formula  symmetry  lab value  method  remark  volume [Å³ per atom]
monoclinic Ta2NbSe6H3  Cm, monoclinic  -  rVV10  -  17.5
tetragonal IrNi2Ge2Si  P4mm, tetragonal  -  r2SCAN+rVV10  -  13.5
chalcopyrite AgGaSe2  I-42d  volume 24.42 Å³/atom (diffraction)  SOGGA  -  24.0
tetragonal Co11Pb3Si2  P4/mmm, tetragonal  -  SevenNet-0 (machine-learned potential)  -  12.9
Rb2PdBr3I  Amm2  -  PBEsol  -  38.0
hexagonal HfZrN2  P-6m2, hexagonal  -  r²SCAN  -  11.8
tetragonal BaLaAl2O6  P4/mmm, tetragonal  -  SevenNet-l3i5 (machine-learned potential)  -  11.8
A15 W3Si  Pm-3n  -  WC  -  14.9
cubic Cs2InCrCl6  Fm-3m, cubic  -  PBEsol  not the ground state  28.9
1T-HfS2  -  -  rev-vdW-DF2  -  22.0
tetragonal BaPbCu4O4  I-4m2, tetragonal  -  HSE06  -  15.9
rutile WO2  P42/mnm  WO2 (P21/c): volume 11.09 Å³/atom (diffraction)  PBEsol  -  11.0
orthorhombic Cd2Hg3S3Se2  Imm2, orthorhombic  -  PET-MAD-S 1.6 (machine-learned potential)  -  27.2
Y3Sc2InN6  Cmmm  -  r²SCAN  -  13.3
rhombohedral Ba2AuS2Br  R-3m, rhombohedral  -  r²SCAN  -  37.9
monoclinic Sr2CaI6  C2/m, monoclinic  -  r2SCAN+D3(BJ)  -  44.2